Computed values

Compound  Space group  System  lab value  Theory  Remark  Average volume per atom [Å³/atom]
Ti-Cu compound Ti₃Cu₂  I4/mmm  2 GPa  -  PET-OMAD-S (machine-learned potential)  -  14.2
Sc2O3  R-3c  -  Sc2O3 (Ia-3): volume = 11.89 Å³/atom (296 K, diffraction)  r2SCAN  -  11.7
β-HgS  F4̄3m  +2% biaxial strain parallel to (001)  unstrained HgS (F-43m): volume = 25.05 Å³/atom (diffraction)  PBEsol  -  25.7
CaSnO2  Pmmn  -  -  WC  -  18.1
Mo-Al compound MoAl₃  P6₃/mmc  -  MoAl3 (Cm): volume = 15.11 Å³/atom (diffraction)  PBEsol  -  14.9
Mn-Au-Ga compound MnAuGa  P6₃/mmc  -  -  r2SCAN  -  16.4
GaAl2P2As  P3m1  -1% uniaxial strain along [11-20]  -  rSCAN  -  21.2
NbO₂ (niobium oxide)  C2/m  -  NbO2 (I41/a): volume = 11.71 Å³/atom (diffraction)  LDA  -  12.7
TaAu₃SeTe₃  R3m  -  -  HSE06  -  30.7
TlCoCl3  P63/mmc  -1.6% biaxial strain in the (10-10) plane  -  HSE06  -  25.3
SnIn₂TeO₈  Cmmm  4 GPa  -  PBEsol  -  12.2
hexagonal Be₃N₂  -  -  Be3N2 (Ia-3): volume = 6.75 Å³/atom (diffraction)  PBEsol+D3(BJ)  -  6.7
NaTe  Pbam  -  -  SG4  -  27.5
Sc2Co2MnFeGe4  C222  -  -  HSE06  not the ground state  16.0
SrLaTi₂O₆ (strontium lanthanum titanium oxide)  I4̄2m  -  -  r²SCAN-L  -  12.1
Ti-Ru-Pd compound Ti₄RuPd  P4/mmm  -  -  MACE-MPA-0 (machine-learned potential)  -  15.6
ZnSiN2  I-42d  at 10 GPa  -  r2SCAN  -  9.8
Li-Hf-Pt-Tl compound LiHfPtTl  F4̄3m  -  -  LAK  -  17.9
Hg₄Cd₂STe₅  P3m1  +1% uniaxial strain parallel to [11̄00]  -  Stillinger-Weber (force field)  -  32.2
AlGa₃PSb₃  Amm2  -  -  PET-OMat-S (machine-learned potential)  -  27.8
Pt-Ni compound PtNi₄  I4/m  -3% uniaxial strain parallel to [110]  -  SevenNet-0 (machine-learned potential)  -  11.8
B19 IrW  Pmma  -0.8% biaxial strain parallel to (001)  unstrained IrW (Pmma): volume = 14.78 Å³/atom (diffraction)  LDA  -  14.4
LaCr2Si2C  P4/mmm  -0.5% uniaxial strain along [001]  -  r²SCAN+rVV10  -  14.3
VCr₃B₂ (vanadium chromium boride)  Fmm2  -  -  HSE06  -  9.4
Ba₂Sn₃O₈ (barium tin oxide)  C2/m  -  -  rigid-ion Morse (force field)  -  16.4
RbMgAuS₂ (rubidium magnesium gold sulfide)  Cmme  -  -  PBEsol  -  24.9
V-Ru-Co-Pt compound VRuCoPt  Pmmm  -  -  HSE06  -  12.7
Al₃As₂Sb  I4̄m2  +2.25% biaxial strain parallel to (110)  -  PBEsol  -  25.4
AgNa₂AsTe₄  I4̄  -  -  r²SCAN+D3(BJ)  -  31.8
BaZrO₃ (barium zirconium oxide)  R3̄  -  BaZrO3 (Pm-3m): volume = 14.73 Å³/atom (diffraction)  PBEsol  -  16.0
SiGe  P-6m2  +0.5% biaxial strain in the (0001) plane  -  LDA  -  21.1
Cs₂SrH₄ (cesium strontium hydride)  I4/mmm  -  -  PET-MAD-S 1.6+D3(BJ) (machine-learned potential)  -  25.7